First-principles data

tetragonal BaCoS2 in P4/nmm, no. 129, double counting: fixed, kelvin: 600
functional: PBEsol+DMFT at 600 K with a fixed double counting, paramagnetic
charge gap of the paramagnetic DMFT solution: 0.0 eV
DMFT mass enhancement: 2.9
γ per formula unit (DMFT): 21.4 mJ/(mol K²)
largest PM-state long-lived site magnetic moment along one axis calculated with DMFT: 1.2 Bohr magnetons
largest instantaneous local magnetic moment along one axis from DMFT: 1.77 Bohr magnetons

KAgSe in P4/nmm, no. 129
functional: HSE06
volume per atom: 26.5 Å³/atom
experimental value: volume 25.84 Å³/atom (diffraction)

perovskite YTiO3 in Pnma, no. 62
functional: HSE06+D3
net magnetization: 0.20 μB/atom
experimental value: net moment 0.168 μB/atom (in a field of 7 T along the easy axis, at 5 K, by SQUID magnetometry, on a single crystal)

BaNi2O2 in I4_1/amd, no. 141
functional: r2SCAN
maximum magnetic moment on an individual atom: 0.88 Bohr magnetons
Js: 0.29 T
Fermi-level spin polarization magnitude: 100 %

HgAu2S2 in P21, start: r²SCAN
functional: G0W0 from r²SCAN
minimum direct band gap Eg (G0W0 on r2SCAN): 2.04 eV
Eg,dir − Eg (G0W0 on r2SCAN): 0.05 eV

V2O3F in Pc, no. 7
functional: r²SCAN+U
maximum magnetic moment on an individual atom: 1.44 Bohr magnetons
Js: 0.57 T
energy of the lowest non-ferromagnetic order relative to the ferromagnetic state: 10 meV per magnetic atom

Cs2O in Pnma
functional: r2SCAN
volume per atom: 31.0 Å³/atom
experimental value: Cs2O (R-3m): volume 33.10 Å³/atom (diffraction)

CsReF5 in C2/m, no. 12
functional: r2SCAN
net magnetization: 0.00 μB/atom

NaB2F7 in C2, no. 5
functional: PBE
ΔHf: -2.89 eV/atom

Sr2MnInO5 in Ima2, no. 46
functional: r2SCAN
ΔHf: -2.49 eV/atom

MnInAs in P4/nmm, no. 129
functional: PBE
density ρ: 5.97 g/cm^3
E_hull (compound itself excluded from the hull): 124 meV/atom
cohesion energy: 3.11 eV/atom
electronic DOS g(EF): 0.36 per eV per atom

scheelite-type sodium perrhenate
functional: r2SCAN
net magnetization: 0.00 μB/atom

Cs2HgFe(CN)6 in Fm-3m, no. 225
functional: r²SCAN+rVV10
density ρ: 3.61 g/cm^3
E_hull (compound itself excluded from the hull): 184 meV/atom
cohesion energy: 5.18 eV/atom

YSbSi2Se6 in R3, no. 146
functional: rev-vdW-DF2
volume per atom: 26.6 Å³/atom

LiLa2Ni2N3 in Immm
functional: r2SCAN
net magnetization: 0.00 μB/atom

lithium beryllium phosphate in Pna2_1, no. 33
functional: r2SCAN
density ρ: 2.72 g/cm^3
E_hull (compound itself excluded from the hull): 35 meV/atom
cohesion energy: 5.54 eV/atom

KAuO2 in Pmmm
functional: r2SCAN
density ρ: 7.01 g/cm^3
E_hull (compound itself excluded from the hull): -115 meV/atom
cohesion energy: 3.37 eV/atom
experimental value: density 7.06 g/cm³ (X-ray powder diffraction)

nickel(III) hydroxide in R3c, no. 161
functional: r²SCAN+U+rVV10
net magnetization: 0.14 μB/atom

Rb2NiBr5 in P4/mmm, no. 123
functional: r²SCAN+rVV10
net magnetization: 0.00 μB/atom

CsInBr4 in I-4, no. 82
functional: r2SCAN
net magnetization: 0.00 μB/atom

La3Y4Th4 in I4/mmm, no. 139
functional: r2SCAN
modulus of rigidity: 23 GPa
E: 58 GPa

WMoOBr3Cl4 in P1, no. 1
functional: r²SCAN+rVV10
volume per atom: 29.0 Å³/atom

KBaPaO4 in P4/mmm, no. 123
functional: r2SCAN
density ρ: 5.98 g/cm^3
E_hull (compound itself excluded from the hull): 29 meV/atom
cohesion energy: 6.16 eV/atom

cubic perovskite thallium manganese chloride in Pm-3m, no. 221
functional: HSE06
volume per atom: 25.8 Å³/atom